ScGaN2 (space group R-3m) was studied in PET-OMat-S+D3(BJ) (machine-learned potential), where its volume equals 10.4 Å³/atom.

monoclinic HgNI (space group P2<sub>1</sub>/c, #14) (at a pressure of 4 GPa) was studied in DFT-r2SCAN, where its volume equals 27.3 Å³/atom.

trigonal Sr<sub>3</sub>MgNb<sub>2</sub>O<sub>9</sub> (space group P-3m1, #164) (-0.5% strain applied along the [11-20] axis) was studied in SevenNet-l3i5 (machine-learned potential), where its volume equals 13.3 Å³/atom.

orthorhombic In<sub>5</sub>P<sub>4</sub>As (space group Imm2, #44) (+1.5% strain applied along the [010] axis) was studied in DFT-PBE, where its volume equals 27.2 Å³/atom.

orthorhombic Si<sub>2</sub>N<sub>2</sub>O (space group Cmc2<sub>1</sub>, #36) was studied in DFT-PBE, where its volume equals 12.1 Å³/atom. In the lab, it shows a volume of 11.82 Å³/atom (diffraction).

Within DFT-r2SCAN, monoclinic ZrO2 (space group P21/c) is found to have a volume of 11.8 Å³/atom. Measurements on ZrO2 (P21/c) find a volume of 11.73 Å³/atom (298 K, diffraction).

Within DFT-PBE, Li8VO6 (space group R-3) (+1% biaxial strain in the (0001) plane) is found to have a volume of 8.4 Å³/atom.

Within PET-MAD-S 1.6 (machine-learned potential), Ga2PAs (space group P3m1) (+1.5% biaxial strain in the (0001) plane) is found to have a volume of 22.0 Å³/atom.